We ran TPSS on MgZnO2 (Cm) (at 6 GPa) and found that its computed smallest direct gap is 2.222 eV. As measured, MgZnO2 (alloy, P63mc) has a band gap of 4.5 eV (film).
When Ir2Ca2O5 (Pbam) (constrained to the Ca2Co2O5 lattice) is calculated with HSE06, the computed electronic band gap is 0.0 eV.
When karrooite (Ti2MgO5) (Cmcm) is calculated with PET-MAD-S 1.6+D3(BJ) (machine-learned potential), the mean atomic volume is 11 Å3/atom. When Ti2MgO5 (Cmcm) is measured, the volume is 11.37 Å³/atom (diffraction).
We ran revPBE on MoW4N5 (P-6m2) and found that its density of electronic states g(E) within roughly 0.2 eV on either side of the Fermi level is 0.562 states/eV per atom.
When a two-dimensional (2D) nanosheet of Fe2OTe is calculated with revPBE (remark: doubtful: the cells may differ in a second way, such as a distortion that only some of them made, so their differences needn't come from the stated change), the density of electronic states g(E) within roughly 0.2 eV on either side of the Fermi level is 0.549 states/eV per atom, the spin polarisation near the Fermi level is -31.45 % and the highest spin magnetic moment among all atomic sites is 2.715 μ_B.
We ran PBEsol on Cd2Mn2N (Cmmm) and found that its density of electronic states g(E) within roughly 0.4 eV on either side of the Fermi level is 0.607 states/eV per atom and its highest spin magnetic moment among all atomic sites is 2.840 μ_B.
When TaPb2FeO6 (Fm-3m) (under uniaxial strain of -1% in the [001] direction) is calculated with PBE (remark: not the ground state), the net spin moment is 0.5 Bohr magnetons per atom.
When a sheet of Ta2GeO2 is calculated with MS2, the work function is 5.1 eV.
When VCoSe4 (Cmmm) (pressurized to 7.5 GPa) is calculated with PET-MAD-S 1.6 (machine-learned potential), the mean atomic volume is 18 Å3/atom.
When AuO2F6 (P-1) (+4.5% biaxial strain in the (001) plane) is calculated with rev-vdW-DF2 (remark: doubtful: the average over energy may be far from the value at the Fermi level itself, and can even change the other way), the density of electronic states g(E) within roughly 0.2 eV on either side of the Fermi level is 1.006 states/eV per atom.
When AlGaN2 (P3m1) is calculated with PBEsol, the mean atomic volume is 11 Å3/atom.
We ran revPBE+D3(BJ) on BiTlI4 (Cmmm) and found that its hole effective mass m_h* harmonically averaged over directions is 0.441 m_0.